Calculated properties

At the PET-MAD-S 1.6 (machine-learned potential) level, Mg3ZnIn2 (P-62m) shows a formation energy of -0.07 eV per atom. According to r²SCAN+D4, a (101) film of BaZn2As2 (about 8 Å thick (on the ordered crystal's own axes), with Bi for the outermost As) has a work function of 3.65 eV. At the SevenNet-l3i5 (machine-learned potential) level, ScAlIn2O6 (R3) shows a bulk modulus of 170 GPa. In experiments on Si3N4 (P31c), the volume is 10.49 Å³/atom (diffraction). According to LDA, α-Si3N4 has a volume of 10.3 Å³ per atom. According to MACE-MPA-0 (machine-learned potential), a (010) slab of Sc2Pt3Si2 (Pbam) (13.0 Å thick layer) has a surface energy of 1.54 J/m². According to PBEsol, the (0001) surface of alpha-Ga2O3 (R-3c) (9.0 Å film) has a mean distance to the nearest neighbour of 1.877 Å, a distance between the film's outermost nuclei of 6.845 Å and a shortest distance between two atoms of 1.779 Å. At the GFN1-xTB (tight binding) level, Si3CGe2 (I-4m2) shows a density of states within about 0.4 eV of the Fermi level of 0.076 states/eV per atom. According to MACE-MPA-0 (machine-learned potential), the neutral V_Y defect in YCo3B2 (P6/mmm) (36-atom cell, chemical potentials of the pure elements) has a formation energy of 3.06 eV. As measured, PbGeO3 (R-3) has a volume of 17.08 Å³/atom (293 K, diffraction). At the PBEsol level, PbGeO3 (C2/m) shows a volume of 13.8 Å³ per atom. Measurements on GeTe (R3m) find an electron affinity of 4.2 eV (2e+20 carriers per cm³, from Al-Al2O3-GeTe junction, tunnelling). At the PBE level, a (100) slab of cubic GeTe (12.0 Å thick layer) shows an electron affinity of 3.72 eV. According to PBEsol, a (010) slab of Ti2CN (C2/m) (4.5 Å thick layer) has a mean distance to the nearest neighbour of 2.064 Å, a distance between the film's outermost nuclei of 3.103 Å and a shortest distance between two atoms of 2.013 Å. According to PBEsol, the (100) surface of CrNi3 (I4/mmm) (6.9 Å film) (remark: not the ground state) has a surface energy of 2.86 J/m².